Computed values

As measured, ZnBa2TeO6 (12-layer polytype, R-3m) has a band gap of 3.52 eV (powder, UV-visible absorption). When ZnBa$_{2}$TeO$_{6}$ (Fm-3m, cubic) is calculated with HSE06, the calculated band gap is 2.7 eV. We ran r2SCAN on PaNaO$_{3}$ (R3c, rhombohedral) and found that its density is 6.81 g/cm³, its energy above competing phases is 12 meV/atom and its cohesive energy is 6.50 eV/atom. When RuAsP3 (P1) is calculated with G0W0@r2SCAN (with r2SCAN's spin-orbit coupling added), the calculated least direct gap by G0W0 with spin-orbit coupling is 1.67 eV and the calculated excess of the least direct gap over the band gap by G0W0 with spin-orbit coupling is 0.20 eV. We ran r2SCAN on Sc$_{2}$NI (P6$_{3}$/mmc, hexagonal) and found that its magnetic moment is 0.0 μB/atom. When Ti$_{3}$BeCs$_{2}$O$_{8}$ (P2$_{1}$, monoclinic) is calculated with r2SCAN, the volume is 18 Å³/atom. When the (10-10) surface of RhPt3Sb4 (P-3m1) is calculated with r2SCAN, the surface energy is 0.7 J/m2. When Ga$_{12}$Cd$_{11}$Ag$_{12}$GdAsTe$_{35}$ (Cm, monoclinic) is calculated with r2SCAN+rVV10, the volume is 32 Å³/atom. When a neutral N vacancy defect in Ca$_{4}$SiN$_{4}$ (P-1, triclinic) is calculated with r2SCAN, the change of the net moment by a vacancy is 1 μB. We ran r2SCAN on NbHfC$_{2}$ (10-14) (R-3m, rhombohedral) and found that its work function is 3.6 eV. When NaCaOF (P4/mmm) is calculated with TDDFT on the F centre (PBE0, in an embedded cluster), the mean energy of the F centre's absorption band by TDDFT is 4.01 eV, the photon energy of the lowest part of the F centre's band by TDDFT is 3.70 eV and the splitting of the F centre's band by TDDFT is 0.95 eV. We ran r2SCAN on GaSc$_{2}$As (111) (Cmcm, orthorhombic) and found that its surface energy is 1.0 J/m2. As measured, Ga2S3 (Cc) has a band gap of 3.2 eV. We ran HSE06 on Ga$_{2}$S$_{3}$ (digallium trisulfide) (P-3m1, trigonal) and found that its calculated least direct gap is 2.80 eV. When AlTeO$_{4}$H (P2$_{1}$/m, monoclinic) is calculated with the RPA on parting layers (on PBEsol's orbitals, with r2SCAN+D4's spacing and relaxation), the exfoliation energy by the RPA is 31.8 meV/Å². When Sn$_{2}$Se$_{3}$ (tin sesquiselenide) (C2/m, monoclinic) is calculated with r2SCAN+rVV10, the volume is 27 Å³/atom. When Ti$_{16}$N$_{17}$ (P-6m2, hexagonal) is calculated with r2SCAN, the formation energy is -1.8 eV/atom. When BeGeP2 (Pna21) is calculated with HSE06, the calculated band gap is 1.4 eV. We ran a search for hops corrected in HSE06 (with a learned potential, which alone relaxed some or all structures) on α-aluminum(III) oxide (ion: Cu, by: interstitial, directions: 1) and found that its migration barrier for interstitial Cu along the easiest path, by HSE06 is 1.85 eV. When In$_{3}$Zn$_{3}$As$_{4}$Te$_{2}$ (P-4m2, tetragonal) is calculated with r2SCAN+rVV10, the magnetic moment is 0.0 μB/atom. We ran HSE06 on Zr$_{3}$Ca$_{2}$O$_{8}$ (P-1, triclinic) and found that its calculated band gap is 5.2 eV. We ran r2SCAN+rVV10 on W$_{9}$S$_{17}$ (C2/m, monoclinic) and found that its formation energy is -0.8 eV/atom. When ZnNaKB$_{2}$O$_{5}$ (P-1, triclinic) is calculated with HSE06, the calculated least direct gap is 5.76 eV. When Cu2Ti3O7 (P21/c) is calculated with r2SCAN, the magnetic moment is 0.0 μB/atom. When W$_{4}$Ti (110) (I4/mmm, tetragonal) is calculated with r2SCAN, the surface energy is 3.2 J/m2. When RhFe$_{6}$NiSr$_{8}$O$_{24}$ (P4/mmm, tetragonal) is calculated with r2SCAN, the shear modulus is 93 GPa and the Young's modulus is 233 GPa. We ran r2SCAN+rVV10 on Al$_2$BiSb (R3m) and found that its magnetic moment is 0.0 μB/atom. When AlKGeO$_{4}$ (P2$_{1}$, monoclinic) is calculated with r2SCAN, the volume is 15 Å³/atom. We ran r2SCAN on Sn$_{3}$Ac (Pm-3m, cubic) and found that its formation energy is -0.5 eV/atom. When Pd6AsS (C2) is calculated with HSE06, the volume is 15 Å³/atom. When Mo3GaSi5 (P2) is calculated with r2SCAN, the calculated band gap is 0.0 eV. We ran r2SCAN on the (001) surface of Zr2SiSeS (P4/nmm) (slab: large) and found that its adsorption energy of H by r2SCAN is 0.27 eV, its adsorption energy of CO by r2SCAN is -0.80 eV and its adsorption energy of H less that of CO by r2SCAN is 1.07 eV. When OsRuTa$_{2}$ (110) (Fm-3m, cubic) is calculated with r2SCAN+rVV10, the work function is 4.6 eV. We ran r2SCAN on CuMo$_{7}$Ti$_{2}$Ge$_{5}$C$_{6}$ (0001) (P31m, trigonal) (slab: large) and found that its adsorption energy of F by r2SCAN is -0.66 eV.